When NASICON-type AgO12P3Ti2 is calculated with HSE06, the computed lowest direct bandgap is 3.73 eV.
When ICl (P4/mnc) (no spin) is calculated with r2SCAN+D4, the computed lowest direct bandgap is 1.92 eV.
We ran HSE06 on CaHLi2Sb (P4/mmm, tetragonal) and found that its computed lowest direct bandgap is 1.44 eV, its volumetric mass density is 3.22 g/cm³ and its formation energy with respect to competing phases is 93 meV atom⁻¹.
When IrBr3 (C2/m) is calculated with HSE06, the computed lowest direct bandgap is 2.84 eV.
When BCl2KO3Zn2 (R32, rhombohedral) is calculated with HSE06, the computed lowest direct bandgap is 5.97 eV.
We ran HSE06 on Rb2S4TeZn2 (C2/m, monoclinic) and found that its computed lowest direct bandgap is 2.75 eV.
When zinc-blende AlN is calculated with HSE06, the computed lowest direct bandgap is 5.59 eV. Experimentally, AlN (F-43m) has a smallest direct gap of 5.93 eV (film, spectroscopic ellipsometry).
We ran HSE06 on YCd2InS4 (R-3m) and found that its computed lowest direct bandgap is 1.91 eV and its volumetric mass density is 4.48 g/cm³.
We ran HSE06 on KZnP (potassium zinc phosphide) (P-6m2, hexagonal) and found that its computed lowest direct bandgap is 1.67 eV.
When BaCuFSe (P4/nmm, tetragonal) is calculated with HSE06, the computed lowest direct bandgap is 2.61 eV, the volumetric mass density is 6.00 g/cm³ and the formation energy with respect to competing phases is -22 meV atom⁻¹. Experimentally, BaCuFSe (P4/nmm) has a band gap of 3.0 eV (P4/nmm, 298 K, bulk, undoped).
When P3Pt2S (P-1, triclinic) is calculated with HSE06, the computed lowest direct bandgap is 1.43 eV.
When montroydite (HgO) is calculated with HSE06, the computed lowest direct bandgap is 2.96 eV and the computed band gap in the presence of spin-orbit coupling is 2.52 eV. As measured, it has a band gap of 2.2 eV (at an unstated temperature).
We ran HSE06 on AsGeNa (R3m, rhombohedral) and found that its computed lowest direct bandgap is 1.28 eV.
When CdGeO6Te (P312, trigonal) is calculated with HSE06, the computed lowest direct bandgap is 4.35 eV, the volumetric mass density is 6.29 g/cm³ and the formation energy with respect to competing phases is -47 meV atom⁻¹.
We ran HSE06 on PtGeS (P213) and found that its computed lowest direct bandgap is 1.93 eV.
We ran HSE06 on AgI (Cmcm) and found that its computed lowest direct bandgap is 2.44 eV. As measured, AgI (wurtzite, P63mc) has a band gap of 2.8 eV (300 K).